crystal & space group & system & functional & remark & result & experiment \\
\hline
wurtzite InAs & P63mc & - & PBEsol & - & compression modulus 56 GPa & InAs (F-43m): bulk modulus = 57.94 GPa \\
ordered In0.5Al0.5P & P3m1, trigonal & -4.5% biaxial strain in the (0001) plane & GW (G₀W₀@PBE) & - & theoretical lowest direct bandgap 2.053 eV & In0.5Al0.5P (zincblende random alloy, F-43m): smallest direct gap = 2.6 eV (film, low-temperature optical absorption) \\
Ti2CN & P-6m2, hexagonal & - & optB88-vdW & - & formation enthalpy -1.32 eV/atom & - \\
cadmium cobalt germanide (CdCo2Ge) & Fm-3m, cubic & - & r²SCAN & - & mass per unit volume 9.418 g/cm3; mean nearest-neighbour (NN) spacing 2.589 angstrom; lattice parameter a 5.978 angstrom; average nearest-neighbor distance at the 8-coordinate Cd site 2.589 angstrom & - \\
rock-salt hafnium carbide & Fm-3m, cubic & +4.5% shear strain between [001] and [110] & r²SCAN & - & DOS near EF (about ±0.2 eV) 0.127 states/eV per atom; orientationally averaged unscreened plasma frequency 3.668 eV; direction-averaged ρλ 27.57 10⁻¹⁶ Ω m²; strain-induced change in total energy 14.69 meV per atom; shear stress σs 8.375 GPa & - \\
PdF2 & P42/mnm & on the lattice of ZnF2 & PBEsol & - & theoretical VBM–CBM gap 0.00 eV & - \\
Pt2Al3 intermetallic & P-3m1, trigonal & -1.5% biaxial strain in the (0001) plane & PBEsol & - & electron-phonon resistivity at 300 K 6.0 μΩ·cm & - \\
gallium aluminum nitride (GaAl2N3) & P3m1, trigonal & -2% biaxial strain in the (0001) plane & rSCAN & - & mean atomic volume 10.4 Å³/atom & - \\
Cu3Au-type Ir3Nb & - & - & vdW-DF2 & - & DOS near EF (about ±0.2 eV) 0.453 states/eV per atom; mean magnitude of the group velocity on the Fermi surface 5.730 10⁵ m/s; isotropic shear modulus μ (Hill approximation) 160.7 GPa; aggregate Young's modulus Y (VRH) 398.4 GPa; single-crystal elastic constant C11 418.4 GPa; single-crystal elastic constant C12 173.9 GPa & - \\
hcp Y & P63/mmc & - & MEAM (force field) & without LO-TO splitting & highest optical phonon frequency at Γ 139 cm-1 & - \\
δ′-NbN & P63/mmc & +2% biaxial strain in the (0001) plane & SevenNet-0 (machine-learned potential) & - & strain-induced change in total energy 10.78 meV per atom; mean in-plane stress (negative in compression) 8.166 GPa & - \\
CaCN2 & R-3m & - & BLYP & - & mean atomic volume 15.3 Å³/atom & volume = 14.54 Å³/atom (diffraction) \\